Cs2HfCl6 (Fm-3m): calculated and measured properties

Lattice constant a
- calculated, r2SCAN: 10.47 Å
- calculated, PBE: 10.73 Å
- calculated, HSE06: 10.67 Å
- calculated, PBEsol: 10.33 Å
- lab: 10.421 Å (300 K, powder X-ray diffraction)

Density
- calculated, r2SCAN+rVV10: 4 g/cm³
- calculated, HSE06: 3.588 g/cm³
- calculated, HSEsol: 3.88 g/cm³
- calculated, PBE: 3.517 g/cm³
- calculated, PBEsol: 3.955 g/cm³
- calculated, r2SCAN0: 3.79 g/cm³
- calculated, r2SCAN+U: 3.78 g/cm³
- calculated, HSE06+D3: 4.02 g/cm³
- calculated, r2SCAN: 3.78 g/cm³
- lab: 3.9 g/cm³ (single crystal)

Band gap
- calculated, r2SCAN+rVV10: 4.59 eV
- calculated, r2SCAN: 4.66 eV
- calculated, DD-RSH-CAM with spin-orbit coupling: 7.51 eV
- calculated, PBE: 4.23 eV
- calculated, r2SCAN+D3(BJ)-ATM: 4.63 eV
- calculated, TPSS: 4.42 eV
- calculated, r2SCAN+U: 4.66 eV
- calculated, HSEsol: 5.53 eV
- calculated, HSE06: 5.53 eV
- calculated, PBEsol: 4.13 eV
- calculated, an optimally tuned hybrid with spin-orbit coupling: 7.44 eV
- calculated, r2SCAN0: 6.66 eV
- calculated, DD-r2SCANH: 7.50 eV
- calculated, LDA: 3.91 eV
- lab: 5.6 eV (optical gap, powder, photoluminescence excitation maximum of the intrinsic 375 nm emission)